Calculated properties

GW (G0W0 from PBE) gives WO3 [Pm-3m] a theoretical band gap of 1.00 eV. As measured, WO3 (phase not stated) has a band gap of 2.8 eV (indirect, approximate).

PBE0@PBE predicts that BaSrZr2O6 [P4/mmm] has a theoretical minimum vertical band gap of 6.122 eV.

PBEsol gives rutile molybdenum(IV) oxide a mass density of 6.573 g/cm^3, a nearest-neighbor distance averaged over all atoms of 1.953 angstrom, an a of 4.903 angstrom, a c lattice constant of 2.690 angstrom and an average distance from the Mo site to its 6 nearest neighbors of 2.001 angstrom. Measurements on MoO2 (P42/mnm) find a = 4.847, c = 2.814 Å (diffraction). Measurements on MoO2 (distorted rutile, P21/c) find a density of 6.47 g/cm³.

r2SCAN+D3(BJ) gives BiSbSe2Te [R3m] (-0.75% biaxial strain in the (0001) plane) a total energy per atom referenced to zero strain of 0.922 meV per atom and a mean in-plane stress σ∥ (positive = tensile) of -0.645 GPa.

PBE gives monoclinic GeSn2N4 [P2_1/m, No. 11] a mass density of 5.556 g/cm^3, a nearest-neighbor distance averaged over all atoms of 1.939 angstrom, an a of 8.627 angstrom, a unit cell dimension b of 3.344 angstrom, a c lattice constant of 8.694 angstrom and a β angle of the conventional unit cell of 119.2 degrees.

PBEsol gives tetragonal Al2BiLaO6 [I-42m, No. 121] (remark: without LO-TO splitting) a maximum zone-center phonon frequency (no LO-TO splitting) of 741 cm-1.

PBE gives pyrochlore Nb2Pb2O7 an a of 10.81 angstrom, a mass density of 7.499 g/cm^3 and a nearest-neighbor distance averaged over all atoms of 2.104 angstrom. Measurements on Nb2Pb2O7 (Fd-3m) find a = 10.508 Å (cubic pyrochlore).

revPBE+D3(BJ) gives MgAgInSn [F-43m] a formation energy of 0.01 eV atom⁻¹.

PET-OMAD-S (machine-learned potential) predicts that cubic TlCsBr3 [Pm-3m, No. 221] (-3% uniaxial strain along [110]) has a total energy per atom referenced to zero strain of 1.897 meV per atom and a σ (uniaxial, tension positive) of -0.537 GPa.

SevenNet-l3i5+D3(BJ) (machine-learned potential) gives monoclinic Ge3HfO8 [C2/m, No. 12] a formation energy of -2.13 eV atom⁻¹.

LAK predicts that hexagonal dinickel germanide (Ni2Ge) [P6_3/mmc, No. 194] (at 6 GPa) has a N(E) within ~0.2 eV of EF of 0.555 states/eV per atom.

PBE gives trigonal GaInN2 [P3m1, No. 156] (-1% biaxial strain in the (0001) plane) an ε⊥ (normal to the (0001) plane) of 0.555 %.

r2SCAN predicts that monoclinic GST-225 (Ge2Sb2Te5) [Cm, No. 8] (+2.4% biaxial strain in the (100) plane) (remark: doubtful) has a total energy per atom referenced to zero strain of 7.933 meV per atom.

optB88-vdW predicts that hexagonal ReSTe [P6_3mc, No. 186] has an atomic volume of 21.6 Å3/atom. Experimentally, ReSTe (F-43m) has a volume of 21.11 Å³/atom (296 K, diffraction).

PBE gives tetragonal bismuth orthoniobate (BiNbO4) [I-4m2, No. 119] a theoretical band gap of 1.09 eV. As measured, BiNbO4 (phase not stated) has a band gap of 2.6 eV.

PBE gives KCu2NbSe4 [Ama2] (at 2 GPa) a d_max from Cu to its first coordination shell of 2.433 angstrom and a dilatation ΔV/V of -7.740 %.

HSE06 predicts that trigonal SnZrSSe3 [P3m1, No. 156] has a theoretical band gap of 0.98 eV.

PBE+U predicts that rhombohedral Fe8ZnMn3O16 [R3m, No. 160] has a maximum site-projected spin moment of 4.480 μ_B.

MACE-MPA-0 (machine-learned potential) gives zinc-blende ZnS [F-43m] a polycrystalline longitudinal elastic wave velocity vl of 5.295 km/s, a transverse sound velocity vt of the polycrystalline aggregate of 2.783 km/s and a Debye temperature from elastic wave velocities of 340.1 K. Experiment gives it a longitudinal speed of sound of 5.31 km/s (sphalerite, mean value for mineral), a transverse speed of sound of 2.776 km/s (295 K, Voigt-Reuss-Hill average of measured elastic constants) and a Debye temperature of 352 K (sphalerite, 77 K).

PBEsol gives GaAl5P2Sb4 [Cm] an effective mass of electrons of 0.26 m_0.

rev-vdW-DF2 gives hexagonal Fe4MnV [P-6m2, No. 187] (remark: doubtful: it includes the strain energy of another functional's geometry) a formation energy of 0.01 eV atom⁻¹.

PBEsol predicts that cubic MnNiLa2S6 [Fm-3m, No. 225] has an atomic volume of 18.4 Å3/atom.

r2SCAN+D3(BJ) gives SI2 [P42/mnm] a mass density of 4.160 g/cm^3, a nearest-neighbor distance averaged over all atoms of 2.691 angstrom, an a of 7.790 angstrom, a c lattice constant of 3.761 angstrom and an average distance from the S site to its 4 nearest neighbors of 2.691 angstrom.

SevenNet-l3i5 (machine-learned potential) gives CuAu-type GaInP2 a frequency of the lowest Γ-point optical mode (negative values denote imaginary frequencies) of 94.71 cm-1.